Calculations on a Cl-on-Se substitution (site 1 of 2) in Sn₃S₄Se₂ [P3m1] (1 out of 14) with HSE06+D3(BJ) yield a calculated maximum gap around the Fermi energy of 1.424 eV and a calculated energy gap between occupied and unoccupied states of 0.000 eV.

Calculations on an Au-on-Mg substitution in CdMgS₂ [P4̄m2] (1 out of 8) with DSH (remark: doubtful) yield a calculated maximum gap around the Fermi energy of 1.743 eV.

Calculations on a Mo-on-Al substitution in cubic double perovskite strontium aluminum niobate (1 out of 4) with TM yield a calculated maximum gap around the Fermi energy of 1.674 eV and a calculated energy gap between occupied and unoccupied states of 0.227 eV.

With PBEsol+D3(BJ), we obtain for a neutral native Sr interstitial in Pb₂SrF₆ [Immm] (supercell size: 36 atoms) a calculated maximum gap around the Fermi energy of 2.484 eV and a calculated energy gap between occupied and unoccupied states of 1.345 eV.

Experiment gives ZnMgO2 (alloy, P63mc) a band gap of 4.5 eV (film). Calculations on ZnMgO₂ [C2/m] with DFT (PBEsol) yield a calculated maximum gap around the Fermi energy of 2.112 eV and a calculated energy gap between occupied and unoccupied states of 2.112 eV.

Experimentally, undoped Ag2SO3 (P21/c) has an optical gap of 3.31 eV (powder, UV-vis diffuse reflectance). Calculations on Ga substituting for S in Ag2SO3 [P21/c] (1 in 8) with HSE06 hybrid DFT yield a calculated maximum gap around the Fermi energy of 1.770 eV, a calculated energy gap between occupied and unoccupied states of 0.651 eV, a total spin magnetic moment of the cell of 0.999 μ_B and a largest local magnetic moment (spin contribution) of 0.291 μ_B.

With DD-r2SCANH, we obtain for a neutral Te-on-Cd antisite (site 4 of 4) in Cd4Zn4S7Te [Pm] (32-atom cell) a calculated maximum gap around the Fermi energy of 1.957 eV and a calculated energy gap between occupied and unoccupied states of 1.957 eV.

Calculations on In₂GeSiO₇ [Cm] with RS-DDH yield a calculated maximum gap around the Fermi energy of 5.445 eV and a calculated energy gap between occupied and unoccupied states of 5.445 eV.

Calculations on a neutral vacancy on the Zr sublattice in ZrI₃ (zirconium(III) iodide) [P3̄1m] (supercell size: 24 atoms) with HSE06+D3(BJ) yield a calculated maximum gap around the Fermi energy of 1.296 eV and a calculated energy gap between occupied and unoccupied states of 1.296 eV.

With DFT (PBEsol), we obtain for a neutral Si antisite on the Ge site in GeSi₃ [Pmmn] (supercell size: 32 atoms) a calculated maximum gap around the Fermi energy of 0.462 eV and a calculated energy gap between occupied and unoccupied states of 0.462 eV.

In experiments on undoped MgSiAs2 (I-42d), the band gap is 1.83 eV. Calculations on a Te-on-Si substitution in chalcopyrite magnesium silicon arsenide (1 out of 8) with HSE06 hybrid DFT yield a calculated maximum gap around the Fermi energy of 0.644 eV and a calculated energy gap between occupied and unoccupied states of 0.355 eV.

Measurements on CuBS2 (I-42d) find an optical gap of 3.61 eV (at an unstated temperature, by diffuse reflectance, on a powder). Calculations on an In-on-B substitution in chalcopyrite CuBS₂ (1 out of 8) with HSE06 hybrid DFT yield a calculated maximum gap around the Fermi energy of 2.902 eV and a calculated energy gap between occupied and unoccupied states of 2.902 eV.